Benchmark for α-BaAl2Ge2

Volume
- calculated, r2SCAN+rVV10: 23.85 Å³/atom
- calculated, DFT (PBE): 24.5 Å³/atom
- calculated, r2SCAN meta-GGA: 24.11 Å³/atom
- experiment: 23.98 Å³/atom (diffraction)